Task: estimate the Stillinger-Weber (force field) result for ordered Cd$_{0.2}$Zn$_{0.8}$S$_{0.2}$Se$_{0.8}$ [R3m, No. 160].
Answer: shear modulus (Hill average) 30.71 GPa, Young's modulus (Hill average) 79.88 GPa, elastic constant C11 109.1 GPa, elastic constant C12 46.38 GPa, elastic constant C13 43.57 GPa and elastic constant C33 115.5 GPa

Task: estimate the r²SCAN result for CaAs2O6 [P-31m].
Answer: elastic constant C33 161.3 GPa, elastic constant C44 54.95 GPa, Poisson's ratio (Hill average) 0.270, longitudinal speed of sound in a polycrystal 7.152 km/s, transverse speed of sound in a polycrystal 4.014 km/s and elastic Debye temperature 588.4 K

Task: estimate the MACE-MPA-0+D3(BJ) (machine-learned potential) result for Hg2Ga2O5 [R3m].
Answer: elastic constant C44 15.21 GPa, Poisson's ratio (Hill average) 0.408, longitudinal speed of sound in a polycrystal 4.349 km/s, transverse speed of sound in a polycrystal 1.718 km/s and elastic Debye temperature 245.0 K

Task: estimate the DD-PBE0 result for HfZr3F8 [R3m].
Answer: calculated band gap 2.33 eV

Q: What does GGA-PBEsol give for Ba2Fe2OSe2F2 [I4/mmm]?
A: The lowest optical phonon at the zone centre (negative if imaginary) is 65.68 cm⁻¹.

Task: estimate the LDA result for Pd$_{3}$Mg$_{2}$In [P$\bar{3}$m1, No. 164].
Answer: volume 15.5 Å³ per atom

Task: estimate the MS0 result for HfZr2Ni3 [P4/mmm].
Answer: density of states within about 0.4 eV of the Fermi level 0.996 states/eV per atom

Q: What does GGA-PBEsol give for Nb$_{3}$C$_{2}$ [R3m, No. 160] (at the lattice parameters of Zr$_{3}$C$_{2}$)?
A: The density of states within about 0.2 eV of the Fermi level is 0.586 states/eV per atom, the Drude plasma energy (mean over directions) is 3.960 eV, the Drude plasma energy (in the basal plane) is 4.219 eV, the Drude plasma energy (along c) is 3.385 eV, the resistivity times mean free path, ρλ (mean over directions) is 13.20 10⁻¹⁶ Ω m² and the resistivity times mean free path, ρλ (in the basal plane) is 12.04 10⁻¹⁶ Ω m².

Q: What does GGA-PBEsol give for Rh$_{2}$PtAl$_{3}$ [P4/mmm, No. 123]?
A: The lowest optical phonon at the zone centre (negative if imaginary) is 93.02 cm⁻¹.

Task: estimate the r²SCAN result for delta′-NbN [P63/mmc] (-1.5% uniaxial strain along [1-100]) (remark: without LO-TO splitting).
Answer: top optical phonon 670 cm⁻¹

Task: estimate the r²SCAN+rVV10 result for TaCrIr$_{10}$ [C2/m, No. 12].
Answer: net moment 0.09 μB per atom

Q: What does r²SCAN+rVV10 give for ordered ZrI$_{0.5}$Cl$_{0.5}$Br$_{2}$ [Pm, No. 6] (remark: doubtful: it includes the strain energy of another functional's geometry)?
A: The energy of formation is -1.80 eV per atom.

Task: estimate the LDA result for Ta$_{2}$CrRu [Fm$\bar{3}$m, No. 225].
Answer: density of states within about 0.2 eV of the Fermi level 0.340 states/eV per atom and mean Fermi velocity 4.318 10⁵ m/s

Task: estimate the optB88-vdW result for delta-Pd$_{2}$Al$_{3}$ [P$\bar{3}$m1, No. 164].
Answer: volume 16.3 Å³ per atom

Task: estimate the DD-RSH-CAM result for Li$_{2}$TiN$_{2}$ [P$\bar{3}$m1, No. 164] (+1.2% uniaxial deformation along [1$\bar{1}$00]).
Answer: calculated smallest direct gap 2.946 eV

Task: estimate the LDA (VWN) result for ZrZnIn2 [P4/mmm] (at 1.5 GPa).
Answer: calculated band gap 0.00 eV

Task: estimate the AM05 result for hexagonal MnCoGe (+2.4% biaxial (10$\bar{1}$0) strain at constant perpendicular cell length).
Answer: net moment 1.15 μB per atom
In experiments on unstrained MnCoGe (P63/mmc), the net moment is 0.927 μB/atom.

Q: What does HSE give for RbFeSe$_{2}$ [C2/c, No. 15] (+0.8% (010) biaxial strain)?
A: The net moment is 0.00 μB per atom.

Q: What does LDA give for Sc$_{2}$TiInN [P4/mmm, No. 123]?
A: The density of states within about 0.4 eV of the Fermi level is 0.707 states/eV per atom.

Q: What does OFR2 give for PtNiS$_{4}$ [P2/m, No. 10]?
A: The density of states within about 0.2 eV of the Fermi level is 0.282 states/eV per atom.

Task: estimate the HSE result for ordered TlCu$_{3}$Se$_{0.5}$S$_{1.5}$ [Cm, No. 8].
Answer: energy of formation -0.33 eV per atom

Task: estimate the GGA-PBEsol result for SrZn$_{2}$Al$_{2}$ [I4/mmm, No. 139] (remark: without LO-TO splitting).
Answer: top optical phonon 253 cm⁻¹

Task: estimate the r²SCAN+rVV10 result for Mg$_{4}$MnSe$_{2}$Te$_{3}$ [Imm2, No. 44] (remark: not the ground state).
Answer: net moment 0.50 μB per atom

Task: estimate the MACE-MPA-0+D3(BJ) (machine-learned potential) result for Ba$_{2}$MgSeO$_{6}$ [Fm$\bar{3}$m, No. 225].
Answer: shear modulus (Hill average) 77.31 GPa, Young's modulus (Hill average) 194.2 GPa, elastic constant C11 196.6 GPa, elastic constant C12 100.5 GPa, elastic constant C44 106.4 GPa and Poisson's ratio (Hill average) 0.256

Task: estimate the r²SCAN result for SrAgAsO$_{4}$ [Cmcm, No. 63].
Answer: hole mass (harmonic mean over directions) 1.482 m_e

Q: What does PET-MAD-S 1.6 (machine-learned potential) give for CdS [P4$_{2}$/mnm, No. 136]?
A: The mean lattice thermal conductivity at 300 K is 4.687 W/(m K), the lattice thermal conductivity across the c axis at 300 K is 4.406 W/(m K), the lattice thermal conductivity along the c axis at 300 K is 5.248 W/(m K) and the mean lattice thermal conductivity at 300 K with a single isotope of each element is 4.788 W/(m K).
When CdS (P63mc) is measured, the thermal conductivity is 0.2 W/(cm K) (300 K). When CdS (greenockite, P63mc) is measured, the thermal conductivity is 14 W/(m K) (in the basal plane). When CdS (phase not stated) is measured, the thermal conductivity is 20 W/(m K) (along c, 300 K, impurities at least 1e16 cm-3).

Q: What does PET-OMat-S (machine-learned potential) give for ordered Sr$_{1.5}$Ca$_{0.5}$N$_{2}$H [P1, No. 1]?
A: The shear modulus (Hill average) is 23.25 GPa, the Young's modulus (Hill average) is 59.16 GPa, the highest zone-centre vibration of the computed cell is 1245 cm⁻¹, the energy of mixing from Sr2N2H and Ca2N2H in the C2/c structure is 6.844 meV/atom, the Poisson's ratio (Hill average) is 0.272 and the longitudinal speed of sound in a polycrystal is 4.644 km/s.

Q: What does LDA give for Ga$_{4}$GeSb$_{2}$Te [I$\bar{4}$2m, No. 121]?
A: The energy of formation is -0.16 eV per atom.

Task: estimate the PET-OMat-S (machine-learned potential) result for RbTlS2 [P-6m2] (remark: without LO-TO splitting).
Answer: top optical phonon 468 cm⁻¹

Task: estimate the GGA-PBEsol result for Ca$_{2}$MgN$_{2}$ [C2/m, No. 12] (+1% biaxial (001) strain at constant perpendicular cell length).
Answer: energy relative to the unstrained cell 1.859 meV/atom and mean in-plane stress, positive in tension 1.711 GPa

Q: What does HSE give for V2WB6 [R-3m]?
A: The volume is 8.0 Å³ per atom.

Q: What does GAM give for H$_{4}$SnNBr$_{3}$ [R3, No. 146]?
A: The elastic constant C13 is 7.62 GPa, the elastic constant C33 is 12.05 GPa, the elastic constant C44 is 3.30 GPa, the Poisson's ratio (Hill average) is 0.361, the longitudinal speed of sound in a polycrystal is 2.314 km/s and the transverse speed of sound in a polycrystal is 1.078 km/s.